First-principles data

r2SCAN+D3(BJ) predicts that V₂MoSi in Ama2 has a computed band gap Eg of 0.00 eV.
MVS gives ZrCuSiAs-type LaZnAsO a computed max. energy gap near EF of 1.557 eV and a computed HOMO-LUMO energy gap ΔEHL of 1.557 eV. In experiments on it, the band gap is 1.5 eV (tetragonal ZrCuSiAs-type, quoted from earlier work).
DFT (PBEsol) gives a (100) slab of Y₄BiTe₃ in I4/mmm (15.3 Å thick film) a density of states within about 0.2 eV of the Fermi energy of 0.484 states/eV per atom.
WC predicts that Au₉AgIn₂ in P4/mmm has a density of states within about 0.4 eV of the Fermi energy of 0.312 states/eV per atom.
DFT (PBEsol) predicts that Mg₂La₃Pt₂AuIn in Amm2 has a softest optical mode frequency at q = 0 (negative if unstable) of 62.09 cm^-1.
r2SCAN meta-GGA gives a neutral Pt_Fe center (14-fold site) in FePtNi in P4mm (24-atom simulation cell, with respect to the elemental phases) a formation enthalpy of -0.07 eV.
HSE06 hybrid DFT predicts that a (112̄0) slab of CsBrF₆ in R3̄m (11.5 Å thick film) has a computed band gap Eg of 4.85 eV.
HISS+SOC predicts that the (110) surface of Ca2PdAu in Fm-3m (7.5 Å film) (remark: doubtful) has a density of states within about 0.2 eV of the Fermi energy of 0.340 states/eV per atom.
DFT (PBEsol) gives a (110) slab of InAlAsSb in Pmn2₁ (3.7 Å thick film) a specific surface energy of 0.46 J/m2.
r2SCAN meta-GGA predicts that a neutral Va_Hf center in Hf₂Nb₂VC₅ in R3̄m (supercell of 40 atoms) has an average nearest-neighbor outward relaxation at the defect site of 0.080 Å and a maximum displacement of a host atom from its unrelaxed position of 0.169 Å.
SG4 gives the (010) surface of Zr2Ti3N5 in Immm (4.4 Å film) (remark: doubtful) a density of states within about 0.2 eV of the Fermi energy of 0.495 states/eV per atom.
r2SCAN+rVV10 predicts that CoNiInSb in Pmma has a density of states within about 0.4 eV of the Fermi energy of 0.542 states/eV per atom, a spin polarization P close to the Fermi level of -19.02 % and a maximum local spin moment of 1.278 Bohr magnetons.
rev-vdW-DF2 gives SnSTe in P2₁/c a V/N of 32.3 A^3/atom.
BEEF-vdW predicts that a (100) slab of BaZn₂Sb₂ in P4/nmm (10.1 Å thick film) has a density of states within about 0.2 eV of the Fermi energy of 0.395 states/eV per atom.
r2SCAN meta-GGA gives a P_O center (site 6 of 8) in V₃GaO₈ in P1 (1/24 substitution) an energy of substitution of 6.11 eV.
PET-OMat-S (machine-learned potential) predicts that Ru₂CoNi in P6̄m2 has an elastic stiffness c44 of 100.7 GPa, a Poisson's ratio (Voigt–Reuss–Hill average) of 0.289, a longitudinal sound velocity vl (polycrystalline) of 5.993 km/s, a transverse sound velocity vt of the polycrystalline aggregate of 3.262 km/s and an elastic Debye temperature θD of 468.4 K.
DFT (PBEsol) gives a (112̄0) slab of Au₂Sb in P6₃/mmc (4.2 Å thick film) a specific surface energy of 0.61 J/m2.
HSE06 hybrid DFT gives a neutral Vac_S center (site 2 of 3) in Ba₂Bi₂S₅ in C2/m (36-atom simulation cell, with respect to the elemental phases) (remark: doubtful: it includes the strain energy of another functional's geometry) a formation enthalpy of 2.45 eV.
r2SCAN+SOC gives a (101̄0) slab of Mg₃Y₃CuZn₂ in P6̄2m (6.4 Å thick film) a vacuum work function of 3.00 eV.
r2SCAN+SOC gives a Be_Al center (site 2 of 3) in Ga₂Al₃PAs₄ in R3m (1/21 substitution) (remark: doubtful: it includes the strain energy of another functional's geometry) an energy of substitution of 1.43 eV.
DFT (PBEsol) gives the (001) surface of ZnVO3 in Pnma (5.0 Å film) a density of states within about 0.2 eV of the Fermi energy of 0.384 states/eV per atom, a spin polarization P close to the Fermi level of 99.68 % and a maximum local spin moment of 0.741 Bohr magnetons.
Stillinger-Weber (force field) predicts that CdHg₃Se₃Te in R3m has a GH of 19.70 GPa, an isotropic Young's modulus in the Voigt–Reuss–Hill (VRH) scheme of 52.17 GPa, an elastic stiffness c11 of 77.88 GPa, an elastic stiffness c12 of 36.12 GPa, an elastic stiffness c13 of 33.80 GPa and an elastic stiffness c33 of 81.30 GPa.
HSE12 gives WMoS2Se2 in Pmc21 a computed direct band gap of 2.030 eV and a harmonic mean of the directional hole effective masses of 0.743 m_e. Experimentally, WMoS2Se2 (alloy, P63/mmc) has an optical gap of 1.74 eV (nanostructure, UV-Vis absorbance).
optPBE-vdW predicts that an Ag_Pd center in TaPd₂ in Immm (1/18 substitution) (remark: doubtful: it includes the strain energy of another functional's geometry) has an energy of substitution of 1.10 eV.
r2SCAN meta-GGA gives a (100) slab of HfNbSn in I4/mmm (8.0 Å thick film) a mean distance to the closest neighbouring atom of 2.871 Å, a geometric slab thickness excluding atomic radii of 6.952 Å and a smallest interatomic separation of 2.740 Å.
EV93 predicts that the (110) surface of YScRhPt in P4mm (11.7 Å film) (remark: doubtful) has a density of states within about 0.2 eV of the Fermi energy of 0.556 states/eV per atom.
DFT (PBEsol) predicts that Sc₂RuBi in P4/mmm has a bulk modulus B of 85 GPa.
Stillinger-Weber (force field) predicts that Cd₃ZnS₃Te in P3m1 has a GH of 33.13 GPa, an isotropic Young's modulus in the Voigt–Reuss–Hill (VRH) scheme of 85.80 GPa, an elastic stiffness c11 of 121.4 GPa, an elastic stiffness c12 of 49.56 GPa, an elastic stiffness c13 of 43.12 GPa and an elastic stiffness c33 of 113.8 GPa.
HSE06 hybrid DFT gives Y substituting for Ca (15-fold site) in Ca3Cu8Ga3 in P-1 (1 in 6) an energy of substitution of -0.82 eV.
r2SCAN meta-GGA predicts that the (10-10) surface of Y3NiSn5 in P-62m (13.3 Å film) has a mean distance to the closest neighbouring atom of 2.845 Å, a geometric slab thickness excluding atomic radii of 11.37 Å and a smallest interatomic separation of 2.696 Å.
WC predicts that a Sb_Si center in high-pressure clinoenstatite (MgSiO₃) (12.5% Sb substitution) has a total spin moment per cell of 1 Bohr magnetons and a maximum local spin moment of 0.290 Bohr magnetons.
r2SCAN meta-GGA gives a (100) slab of Ir₂NiO₆ in P4₂/mnm (4.4 Å thick film) a vacuum work function of 6.29 eV.